Calculated properties

PBEsol run on Sn2CGe (Pmn21), (100) surface, 3.9 Å film finished: electron affinity (EA) = 3.89 eV
PBE run on HfNbCN (P4/mmm), (110) surface, 11.2 Å film finished: DOS near EF (about ±0.2 eV) = 0.418 states/eV per atom
PBE run on Hf3Zr2N5 (R-3m), neutral point defect v_N (next to 6 Zr), 30-site supercell, all Δμ = 0 relative to the elemental phases finished: energy of formation = 3.03 eV
PBE run on wurtzite CdSe (P63mc), (10-10) surface plane, film 15.2 angstroms in thickness finished: E_surf = 0.24 J/m2
PBE+D4 run on hcp Zn, (10-11) surface plane, film 8.3 angstroms in thickness finished: DOS near EF (about ±0.4 eV) = 0.277 states/eV per atom
PBE run on ZrTaC2 (P4/mmm), (110) surface plane, film 9.2 angstroms in thickness finished: E_vac − EF = 3.44 eV
MACE-MPA-0 (machine-learned potential) run on AlN (F-43m), point defect O_N, 1 out of 27 finished: ΔE_sub = -2.11 eV
HSE06@PBE run on Ca4Bi2O (I4/mmm), (100) surface plane, film 9.4 angstroms in thickness finished: ionization potential = 3.27 eV
r2SCAN run on ScNbSi2 (Pmc21), (010) surface, 5.2 Å film finished: DOS near EF (about ±0.2 eV) = 0.819 states/eV per atom
PBEsol run on monoclinic LiYO2, (010) surface plane, film 6.1 angstroms in thickness finished: electron affinity (EA) = 1.72 eV
r2SCAN+D3(BJ) run on AlCu (R-3m) finished: DOS near EF (about ±0.2 eV) = 0.294 states/eV per atom, mean carrier speed at the Fermi energy = 9.715 10⁵ m/s
PBE run on MgCdO2 (P4/mmm), (110) surface plane, film 4.6 angstroms in thickness finished: E_surf = 0.54 J/m2
PBEsol run on Sr2TiHfO6 (I4/m) finished: static εr = 57.7; vs experiment: SrHf0.5Ti0.5O3 (alloy): static permittivity 62.8 (epitaxial film, grown at 750 °C)
LDA run on NaLaO2 (R-3m), (11-20) surface plane, film 5.4 angstroms in thickness finished: ionization potential = 3.61 eV
PBE run on chalcopyrite AgGaS2 finished: atomic volume = 22.3 Å³/atom; vs experiment: volume 21.15 Å³/atom (diffraction)
PBE+D3 run on wurtzite CdO finished: calculated VBM–CBM gap = 0.00 eV; vs experiment: CdO (Fm-3m): band gap 0.84 eV (100 K, thermoreflectance)
PBE run on TiNbO4 (Cmmm), (100) surface plane, film 13.2 angstroms in thickness (remark: doubtful: it includes the strain energy of another functional's geometry) finished: E_surf = 0.48 J/m2
PET-MAD-S 1.6 (machine-learned potential) run on CdZn4STe4 (Imm2) finished: Voigt–Reuss–Hill shear modulus = 22.97 GPa, Hill Young's modulus EH = 59.52 GPa
PBE+D3(BJ) run on Cu2WP2Cl2 (Fmm2), isolated sheet, 1L finished: energy of cleavage = 0.39 J/m2
PBEsol run on RuGeO4 (Cmmm), (010) surface plane, film 12.7 angstroms in thickness finished: DOS near EF (about ±0.2 eV) = 0.528 states/eV per atom
LDA run on Ge3Sb2SeS2Te3 (Cm) finished: hole effective mass (harmonic mean over directions) = 0.392 m0
HSE06@PBE run on ferroelectric LiNbO3, (11-20) surface plane, film 7.8 angstroms in thickness finished: calculated VBM–CBM gap = 4.92 eV; vs experiment: bulk LiNbO3 (R3c): band gap 4.0 eV (approximate)
PBE+D3(BJ) run on Al4AsP3 (P-43m) finished: polycrystalline longitudinal sound velocity = 7.253 km s⁻¹, polycrystalline transverse sound velocity = 4.079 km s⁻¹, Debye temperature derived from elastic moduli = 491.3 K
HSE06@PBE run on CdMgS2 (P3m1), (11-20) surface, 4.1 Å film finished: electron affinity (EA) = 3.25 eV